## SrZn2P2 (P-3m1)
LAK results
cell volume per atom: 21.2 Å3/atom

## rock-salt SrTe (Fm-3m)
r²SCAN+rVV10 results
cell volume per atom: 37.0 Å3/atom

## orthorhombic NdScO3 (Pnma, #62)
r²SCAN+U results
cell volume per atom: 13.0 Å3/atom
experiment: volume = 12.91 Å³/atom (diffraction)

## monoclinic Sn5Se6 (C2/m, #12)
r2SCAN meta-GGA results
cell volume per atom: 27.6 Å3/atom

## MgZr5N6 (C2/m)
r2SCAN meta-GGA results
cell volume per atom: 11.8 Å3/atom

## huntite-type LaFe3(BO3)4
r²SCAN+U results
cell volume per atom: 10.3 Å3/atom
experiment: volume = 10.09 Å³/atom (diffraction)

## monoclinic Mn5Ga6 (C2/m, #12)
r2SCAN meta-GGA results
cell volume per atom: 15.0 Å3/atom

## monoclinic Sc6S5 (C2/m, #12)
DFT (PBEsol) results
cell volume per atom: 18.1 Å3/atom

## Zn2Sn2AsP3 (C2)
r2SCAN meta-GGA results
cell volume per atom: 23.2 Å3/atom

## tetragonal Tl2HgSiTe4 (I-42m, #121)
r²SCAN+rVV10 results
cell volume per atom: 31.4 Å3/atom

## tetragonal Ti2NbPb (P4/mmm, #123)
r2SCAN meta-GGA results
cell volume per atom: 18.8 Å3/atom

## hexagonal Tc3Co (P63/mmc, #194)
r2SCAN meta-GGA results
cell volume per atom: 13.2 Å3/atom

## Ga2GeSe (I-42d)
r²SCAN+rVV10 results
cell volume per atom: 23.4 Å3/atom

## zinc-blende BP
r²SCAN+U+rVV10 results
cell volume per atom: 11.6 Å3/atom
experiment: volume = 11.68 Å³/atom (diffraction)

## Sr3SnS4 (Cmmm)
r²SCAN+rVV10 results
cell volume per atom: 26.7 Å3/atom

## cubic Fe3Cu (Pm-3m, #221)
r2SCAN meta-GGA results
cell volume per atom: 11.9 Å3/atom

## RhSbTe (P213)
r²SCAN+D4 results
cell volume per atom: 22.1 Å3/atom

## rhombohedral CoMnN2 (R-3m, #166)
r2SCAN meta-GGA results
cell volume per atom: 8.4 Å3/atom

## tetragonal Zn2SnS4 (I-42m, #121)
r2SCAN meta-GGA results
cell volume per atom: 22.5 Å3/atom

## trigonal FeAs2O6 (P-31m, #162)
r²SCAN+U results
cell volume per atom: 10.2 Å3/atom

## NiV2Te2O10 (P-1)
r²SCAN+U results
cell volume per atom: 11.9 Å3/atom
experiment: volume = 11.92 Å³/atom (293 K, diffraction)

## MnP-type IrSi (Pnma, #62)
r2SCAN meta-GGA results
cell volume per atom: 14.1 Å3/atom
experiment: volume = 13.99 Å³/atom (diffraction)

## hexagonal MgAuGa (P-62m, #189)
r2SCAN meta-GGA results
cell volume per atom: 17.7 Å3/atom
experiment: volume = 17.62 Å³/atom (296 K, diffraction)

## Sr2CrNbO6 (Fm-3m)
r²SCAN+U results
cell volume per atom: 12.3 Å3/atom

## monoclinic Ni7Al3 (C2/m, #12)
r2SCAN meta-GGA results
cell volume per atom: 11.1 Å3/atom

## orthorhombic BaSF (Cmce, #64)
r2SCAN meta-GGA results
cell volume per atom: 23.8 Å3/atom
experiment: BaSF (C2/m): volume = 22.68 Å³/atom (293 K, diffraction)

## orthorhombic Zr3Te4 (Cmmm, #65)
r2SCAN meta-GGA results
cell volume per atom: 27.7 Å3/atom

## rhombohedral Nb3O (R-3c, #167)
r2SCAN meta-GGA results
cell volume per atom: 14.9 Å3/atom

## Pr2CoC (Cmcm)
r2SCAN meta-GGA results
cell volume per atom: 21.6 Å3/atom

## orthorhombic La3Ni2Sn3 (Cmcm, #63)
r2SCAN meta-GGA results
cell volume per atom: 25.2 Å3/atom

## AgCu2SbS4 (I-42m)
r2SCAN meta-GGA results
cell volume per atom: 20.8 Å3/atom

## gamma-Na2BeF4
r²SCAN+rVV10 results
cell volume per atom: 12.1 Å3/atom
experiment: volume = 12.49 Å³/atom (diffraction)